Calculated properties

crystal	space group	system	functional	result	observed
rock-salt AsLa	-	-	DFT (PBE)	volume 29.7 Å^3/atom	volume 29.09 Å³/atom (diffraction)
CdMgTe2	P3m1, trigonal	under +1.5% shear between [1-100] and [0001]	DFT (PBE)	electron effective mass m* 0.11 m_0	-
CuPdSn8	C222, orthorhombic	-	MACE-MPA-0 (machine-learned potential)	formation energy per atom -0.11 eV per atom	-
face-centered cubic Ni	-	-	optB88-vdW	density of states within about 0.2 eV of the Fermi energy 1.679 states/eV per atom; mean Fermi speed 2.818 10⁵ m/s; spin polarization near E_F -79.91 %; largest on-site spin moment 0.618 μB	ordered moment 0.6 μB (fcc, for Ni, 0 K, neutron diffraction)
Hg3PbSe2Te2	Cm, monoclinic	-	DFT (PBEsol)	formation energy per atom -0.15 eV per atom	-
B2MgO6Sn	R-3, rhombohedral	-	PW91	formation energy per atom -2.40 eV per atom	-
NiAs-type CrSb	P6_3/mmc, hexagonal	at p = 5 GPa	DFT (LDA)	volume 17.7 Å^3/atom	CrSb (P63/mmc) at ambient pressure: volume 19.88 Å³/atom (diffraction)
Mo2NbSe8W	Pmm2, orthorhombic	-0.75% isotropic strain within the (010) plane	optB88-vdW	density of states within about 0.4 eV of the Fermi energy 0.334 states/eV per atom	-